Calculated properties

Na5Al3F14 [P4/mnc]
functional: RPBE
heat of formation: -3.12 eV per atom
measured: formation enthalpy = -7581.4 kJ/mol, or -3.5716 eV/atom (chiolite, single crystal, 298.15 K, solid-electrolyte emf)

wurtzite-stannite Cu2CdGeS4
functional: r²SCANh
heat of formation: -0.56 eV per atom

Co2MnGe [Fm-3m]
functional: DFT-r2SCAN
heat of formation: -0.27 eV per atom
measured: formation enthalpy = -127 kJ/mol (give or take 0.031, at 298 K, by direct synthesis calorimetry)

NaH3Se2O6 [P21/c]
functional: DFT (LDA)
heat of formation: -1.31 eV per atom
measured: formation enthalpy = -1316.6 kJ/mol (single crystal, 298.15 K, solution/reaction calorimetry)

GdRu2 [P63/mmc]
functional: r²SCAN+D3
heat of formation: -0.26 eV per atom
measured: formation enthalpy = -0.2249 eV/atom (powder, direct synthesis calorimetry)

P-phase NaNbO3 [Pbcm]
functional: r²SCAN+D4
heat of formation: -2.78 eV per atom
measured: formation enthalpy = -1315.9 kJ/mol (298 K)

Cs2CdGe3Se8 [P2_12_12_1]
functional: vdW-DF-cx
heat of formation: -0.62 eV per atom

orthorhombic MoO3
functional: revPBE
remark: it relaxed far from the starting structure
heat of formation: -1.80 eV per atom
measured: formation enthalpy = -744.6 kJ/mol (298 K)

1T-TiS2 [P-3m1]
functional: r²SCAN-L
heat of formation: -1.47 eV per atom
measured: formation enthalpy = -1.406 eV/atom (powder, thermochemical tables of Kubaschewski et al.)

spinel CdIn2O4 [Fd-3m]
functional: DFT-r2SCAN
heat of formation: -1.69 eV per atom

DyVO4 [I41/amd]
functional: PBE0
heat of formation: -3.19 eV per atom

atokite (Pd3Sn)
functional: vdW-DF-cx
heat of formation: -0.53 eV per atom

galaxite (MnAl2O4)
functional: BEEF-vdW
heat of formation: -2.63 eV per atom
measured: formation enthalpy = -501.4 kcal/mol, or -3.106 eV/atom (spinel, 298 K)

FeSi-type CoSi
functional: OFR2
heat of formation: -0.57 eV per atom
measured: formation enthalpy = -100 kJ/mol, or -0.52 eV/atom (298 K)

orthorhombic SiSe2 [Ibam]
functional: SCAN
heat of formation: -0.49 eV per atom
measured: formation enthalpy = -180 kJ/mol (298 K, thermochemical tables)

LaPdBi [F-43m]
functional: HSEsol
heat of formation: -1.23 eV per atom

CsYCdSe3 [Cmcm]
functional: DFT-PBEsol
heat of formation: -1.38 eV per atom

BaIn2O4 [P2_1/c]
functional: DFT-r2SCAN
heat of formation: -2.15 eV per atom

K2FeGe3Se8 [P21]
functional: BLYP
remark: it relaxed far from the starting structure
heat of formation: -0.57 eV per atom

Nd2Te3 [Pnma]
functional: r²SCANh
heat of formation: -1.82 eV per atom
measured: Nd2Te3 (phase not stated): formation enthalpy = -190 kcal/mol, or -1.65 eV/atom (298 K)

ZrCl3 [P63/mcm]
functional: PBE+D3
heat of formation: -1.88 eV per atom
measured: ZrCl3 (ZrI3 type): formation enthalpy = -710 kJ/mol

Heusler Pd2HfIn
functional: optB88-vdW
heat of formation: -0.68 eV per atom

Li2O [Fm-3m]
functional: r²SCAN+rVV10
heat of formation: -2.00 eV per atom
measured: formation enthalpy = -143.1 kcal/mol (298.15 K)

rutile MnF2 [P4_2/mnm]
functional: PET-OMATPES (a learned potential that was trained on r²SCAN), at its own relaxed structure and not DFT's
heat of formation: -2.94 eV per atom
measured: formation enthalpy = -855.1 kJ/mol, or -2.954 eV/atom (powder, 298.15 K, solid-state emf)

NaCl-type ThN
functional: DFT-PBEsol
heat of formation: -1.69 eV per atom
measured: formation enthalpy = -379 kJ/mol (298.15 K, derived from the decomposition pressure of Th3N4)

β-GeS2 [P2_1/c]
functional: DFT-r2SCAN
heat of formation: -0.40 eV per atom
measured: formation enthalpy = -125 kJ/mol (at 298 K, by fluorine bomb calorimetry)

EuRu4Sb12 [Im-3]
functional: HSEsol
heat of formation: -0.46 eV per atom

NiSO4 [Cmcm]
functional: vdW-DF3-opt2
heat of formation: -1.22 eV per atom
measured: formation enthalpy = -213 kcal/mol (298 K, dissociation pressure)

RbCoF3 [Pm-3m]
functional: vdW-DF2
heat of formation: -2.55 eV per atom

ErAu2 [I4/mmm]
functional: revPBE+D3
heat of formation: -0.87 eV per atom

defect chalcopyrite CdIn2Te4
functional: revTPSS
heat of formation: -0.33 eV per atom

gamma-CsPbI3
functional: r²SCAN+rVV10
heat of formation: -1.17 eV per atom
measured: formation enthalpy = -538.9 kJ/mol (solution calorimetry in DMSO)